Crystal	Symmetry	Case	Functional	Remark	Atomic volume [Å^3/atom]	lab value
Sn<sub>5</sub>Ge<sub>4</sub>Pb	R3m	-	GFN1-xTB (tight binding)	-	30.6	-
ReMoO6	P4mm	-	PBEsol	-	13.5	-
Li<sub>4</sub>Mg	C2/m	-1.5% biaxial strain in the (001) plane	MACE-MPA-0 (machine-learned potential)	-	19.9	-
delafossite copper aluminum oxide	R-3m	-	AM05	-	10.0	volume 10.04 Å³/atom (diffraction)
TiCrCSi	R3m	at 6 GPa	PET-OMat-S (machine-learned potential)	-	11.5	-
CaHfS3	P3m1	-	LDA	-	20.5	-
PtSn4-type IrSn<sub>4</sub>	-	-	PET-MAD-S 1.6 (machine-learned potential)	-	23.2	IrSn4 (I41/acd): volume 22.66 Å³/atom (diffraction)
WAg	Cmmm	at 5 GPa	EAM (force field)	-	16.6	-
MgCoO<sub>2</sub>	Pmn2<sub>1</sub>	-	PBE	not the ground state	12.1	-
LaFeSi	P4/nmm	-	SevenNet-0 (machine-learned potential)	-	20.1	-
MoSTe	P-3m1	-	PET-OMAD-S+D3(BJ) (machine-learned potential)	-	19.4	-
CuZnO<sub>2</sub>	P-4m2	-	SevenNet-l3i5 (machine-learned potential)	-	12.1	-
LaFeAl<sub>2</sub>O<sub>6</sub>	Fm-3m	-	PBEsol	not the ground state	10.1	-
ScInN2	R-3m	-	SevenNet-l3i5 (machine-learned potential)	-	12.3	-
rock-salt TiN	Fm-3m	+2% biaxial strain in the (110) plane	PBE	-	9.9	unstrained TiN (Fm-3m): volume 9.51 Å³/atom (diffraction)
gallium arsenide (GaAs)	-	-3% biaxial strain in the (001) plane	MACE-MPA-0 (machine-learned potential)	-	23.0	unstrained GaAs (F-43m): volume 22.59 Å³/atom (diffraction)
WGeSi	Amm2	-1% uniaxial strain along [010]	SevenNet-l3i5 (machine-learned potential)	-	14.4	-
B1 silver fluoride	-	-	PBE	-	15.8	volume 14.89 Å³/atom (diffraction)
cubic perovskite strontium titanate	-	-1.6% biaxial strain in the (001) plane	PBE	-	12.0	unstrained SrTiO3 (Pm-3m): volume 11.91 Å³/atom (diffraction)
β-tin telluride	-	at 3 GPa	PBE	-	30.6	SnTe (Fm-3m) at ambient pressure: volume 31.11 Å³/atom (diffraction)
Ni<sub>3</sub>Ag<sub>3</sub>Sn<sub>2</sub>	Pm	+1.2% biaxial strain in the (001) plane	WC	-	15.8	-
hexagonal diamond silicon	P6<sub>3</sub>/mmc	-	PBEsol	-	20.1	Si (Fd-3m): volume 20.02 Å³/atom (298 K, diffraction)
BaMgC<sub>2</sub>O<sub>6</sub>	R-3m	+1.5% biaxial strain in the (10-10) plane	PBE	-	12.8	unstrained BaMgC2O6 (R-3m): volume 12.21 Å³/atom (diffraction)
CdZn<sub>3</sub>Te<sub>4</sub>	P-43m	-	PBEsol	-	29.4	-